Simulation summary

Crystal & Space group & Case & Functional & Remark & Result & measured \\
\hline
Ba$_{2}$CuO$_{3}$ & No. 63 & - & r2SCAN+U with independent particles and r2SCAN+U's gap & - & spread of the absorption onset energy E$_{onset}$ between polarisations 0.76 eV; high-frequency dielectric constant ε$_{∞}$ in the independent-particle approximation 5.38; absorption coefficient at 589 nm 21.17 per μm & - \\
Ni$_{8}$FeMgHo$_{6}$Sb$_{8}$ & F$\bar{4}$3m & - & DFT (r2SCAN) & - & shear modulus of elasticity 57 GPa; modulus of elasticity 143 GPa & - \\
CsMgGaTe$_{3}$ & No. 63 & - & optB86b-vdW & - & net spin moment 0.0 μB per atom & - \\
Ba$_{15}$O$_{14}$ & No. 69 & - & r2SCAN, for the best-conducting or the mean polarisation & - & threshold energy for interband transitions to give ε″ = 1 (most conductive or averaged polarisation) 4.79 eV; lowest plasmon energy (best-conducting or mean polarization) 1.27 eV & - \\
ottemannite tin sesquisulfide & - & - & HSE06+D3 & - & formation energy from the elements -0.5 eV atom⁻¹ & formation enthalpy = -254.5 kJ/mol (powder, 298 K, Knudsen effusion mass loss) \\
rhombohedral calcium uranate & - & - & r2SCAN+U & - & average volume per atom 13 Å^3/atom & - \\
Sc$_{3}$MoN$_{4}$ & No. 13 & - & DFT (r2SCAN) & - & theoretical smallest valence-to-conduction band separation at the same k-point 0.64 eV & - \\
Na2Li2BaBi2 & R-3m & - & DFT (r2SCAN) & - & theoretical E$_{P}$ at the smallest direct gap 3.47 eV & - \\
Cu4Si5S8 & I-4m2 & - & hybrid DFT (HSE06) & - & formation energy from the elements -0.5 eV atom⁻¹ & - \\
Mn$_{2}$FeNiB$_{2}$ & No. 42 & - & DFT (r2SCAN) & - & density ρ 7.61 g cm⁻³; formation energy with respect to competing phases 148 meV atom⁻¹; cohesive energy 4.91 eV atom⁻¹; DOS(E$_{F}$) 0.51 per eV per atom & - \\
La$_{2}$YTe$_{3}$ & No. 189 & - & DFT (r2SCAN) & - & largest atom-resolved magnetic moment 0.35 μB; saturation magnetization 0.16 T; magnitude of the spin polarization at the Fermi level 5 %; energy by which FM order is favored over the best competing order 17.2 meV per magnetic atom & - \\
Ga$_{2}$GeSe & No. 122 & - & r2SCAN+rVV10 & - & theoretical E$_{gap}$ 0.9 eV & - \\
In16O17 & Amm2 & - & AMSET without the carriers' screening of phonons (r2SCAN's bands fitted to HSE06's, with spin-orbit coupling) & - & POP share of the total electron scattering rate at 900 K (pure crystal) 97 %; n-type power factor anisotropy at 900 K (AMSET, best-axis peak over worst-axis value at the same doping) 47.2; AMSET power factor at 900 K and optimal electron doping along the most favourable axis 2.6 μW/(cm K²); electrical conductivity at an electron concentration of 10¹⁹ cm⁻³ and 900 K (AMSET) 21 S/cm; electron mobility at n = 10¹⁹ cm⁻³ and 900 K (AMSET) 13 cm² V⁻¹ s⁻¹ & - \\
HfGeO$_{4}$ (hafnium germanate) & No. 141 & - & DFT (r2SCAN) & - & density ρ 7.52 g cm⁻³; formation energy with respect to competing phases 24 meV atom⁻¹; cohesive energy 6.40 eV atom⁻¹ & - \\
SbP (antimony phosphide) & No. 36 & - & r2SCAN+D4 & - & bulk modulus K 28 GPa & - \\
CsNaGa$_{2}$Sb$_{8}$ & No. 31 & - & hybrid DFT (HSE06) & - & theoretical E$_{gap}$ 0.8 eV & - \\
NaYTiNbO$_{6}$ & No. 4 & - & r2SCAN+rVV10 & the magnetic order is undecided & net spin moment 0.1 μB per atom & - \\
Ti3Cr2Ge3 & P63/mcm & - & DFT (r2SCAN) & - & blueshift of the highest-frequency Raman-active mode under 1% linear compression 12.9 cm⁻¹ & - \\
antifluorite diiridium phosphide & - & - & DFT-PBEsol & - & bulk modulus K 307 GPa & bulk modulus = 306 GPa (cubic anti-fluorite (CaF2-type), 300 K, synchrotron powder XRD in diamond anvil cell) \\
stannite Cu$_{2}$HgSiTe$_{4}$ (101) surface & No. 121 & - & r2SCAN+rVV10 & - & surface energy per unit area 0.5 J/m² & - \\
RbAgCuTaTe$_{4}$ & No. 40 & - & DFT (r2SCAN) & - & bulk modulus K 17 GPa & - \\
MnP-type palladium monogermanide & - & - & DFT (r2SCAN) & - & product λ⟨ω²⟩ of EPC constant and mean square phonon frequency 75 meV²; α²F-weighted log-average phonon energy from r2SCAN, including any correction for SOC 13.1 meV & - \\
Y$_{4}$InS$_{3}$ & No. 221 & - & DFT (r2SCAN) & - & theoretical E$_{gap}$ 0.0 eV & - \\
HfZrB$_{4}$ & No. 191 & - & DFT (r2SCAN) & - & density ρ 8.59 g cm⁻³; formation energy with respect to competing phases -1 meV atom⁻¹; cohesive energy 7.20 eV atom⁻¹; DOS(E$_{F}$) 0.09 per eV per atom & - \\
MgSc$_{2}$O$_{4}$ & No. 227 & temperature: 300, grain: 1000 & DFT (r2SCAN) & - & lattice thermal conductivity along the most conductive direction at 300 K (BTE, r2SCAN) 23.01 W/mK; isotope-pure κ$_{ph}$ at T = 300 K, averaged over directions (BTE, r2SCAN) 23.29 W/mK; Γ$_{4ph}$/Γ$_{total}$ of heat-carrying phonons at 300 K (r2SCAN, BTE) 3.3 %; cutoff MFP giving half of the total lattice thermal conductivity at 300 K by the BTE with the r2SCAN meta-GGA 114.3 nm; κ$_{L}$ along a at 300 K (BTE, r2SCAN) 23.01 W/mK; component of the lattice thermal conductivity tensor along b at 300 K (DFT-r2SCAN, BTE) 23.01 W/mK & - \\
PbSi$_{2}$O$_{6}$ & No. 162 & - & r2SCAN+rVV10 & - & bulk modulus K 224 GPa & - \\
MnCoGe (210) surface & No. 62 & - & DFT (r2SCAN) & - & work function 4.6 eV & - \\
ErOI & No. 130 & - & r2SCAN+rVV10 & - & formation energy from the elements -3.1 eV atom⁻¹ & - \\
rock-salt scandium monoselenide (100) surface & - & - & DFT (r2SCAN) & - & work function 3.1 eV & - \\
Fe$_{3}$Ni & No. 166 & - & G0W0 from PBEsol & - & G0W0/PBEsol hot-electron lifetime at 2 eV 3.2 fs; inelastic mean free path λ for electrons at 2 eV from one-shot GW with a PBEsol starting point 1.1 nm; inelastic mean free path λ for electrons at 5 eV from one-shot GW with a PBEsol starting point 1.1 nm; quasihole lifetime at 2 eV from one-shot GW on top of PBEsol 2.9 fs; PBEsol+G₀W₀ inelastic mean free path (IMFP) of 2 eV holes 0.6 nm; ratio of majority-spin to minority-spin electron inelastic mean free paths at 2 eV (G0W0 on PBEsol) 23.0 & - \\
MgGa2N2 & R-3m & gap: HSE06, wavelength: 225, period: 100, width: 30, height: 150 & r2SCAN with the gap of HSE06, with independent particles & - & film refractive index at 225 nm 3.07; film k at 225 nm 1.03 & - \\
Er15Ga2Si14 & Pmma & - & r2SCAN+rVV10 & - & average volume per atom 21 Å^3/atom & - \\